Simulation summary

Cs₄AuCl₃ (P4/mmm, No. 123) by HSE -> calculated E_gap 2.81 eV
chalcopyrite cadmium tin phosphide (I4̄2d, No. 122) by HSE -> lowest E_f (antisite pair) 1.01 eV
TaH₂ (tantalum dihydride) (Fm3̄m, No. 225) by r²SCAN -> volume per atom 7.6 Å^3/atom
SrGa₂Se₄ (strontium selenogallate) (Cccm, No. 66) by r²SCAN+rVV10 -> calculated E_gap 2.18 eV
Dy2Au3Ga5 (Cmc21), (011) surface by r²SCAN -> surface formation energy 1.21 J m-2
MgNi₂₇Si₂₆ (Pm3̄m, No. 221) by r²SCAN -> magnetic moment per atom 0.00 μB per atom
LiZn2V3O8 (C2/m) by r²SCAN+rVV10 -> ΔE_f -2.41 eV atom⁻¹
Ba₁₃Nb₁₄O₄₂ (P1̄, No. 2) by HSE -> ρ_calc 6.62 g/cm3, ΔE vs. competing phases 17 meV/atom
La2AlGe2 (C2/c), (31-1) surface by r²SCAN+rVV10 -> work function 3.56 eV
HfZrNiP (P21/m), (10-1) surface, no spin by r²SCAN -> work function 3.10 eV
SrCu9Ge4 (I4/mcm) by r²SCAN -> volume per atom 14.3 Å^3/atom; vs lab value: volume = 14.55 Å³/atom (diffraction)
Pt₂Se₃ (R3̄m, No. 166) by r²SCAN+rVV10 -> compression modulus 59 GPa
Zr₄SiAs (Pmc2₁, No. 26), (010) slab by r²SCAN -> surface formation energy 1.52 J m-2
BaNbMo₂Te₃ (P2₁/m, No. 11), (001) slab by RPBE -> RPBE adsorption energy of H 0.11 eV, OH adsorption energy (RPBE) -1.333 eV, RPBE adsorption energy difference ΔE_H − ΔE_OH 1.44 eV
AgCuZrTe₃ (C2/m, No. 12) by r²SCAN+rVV10 -> ΔE_f -0.59 eV atom⁻¹
Zr₂Zn₂In (P4/mbm, No. 127), (100) slab by r²SCAN -> work function 3.84 eV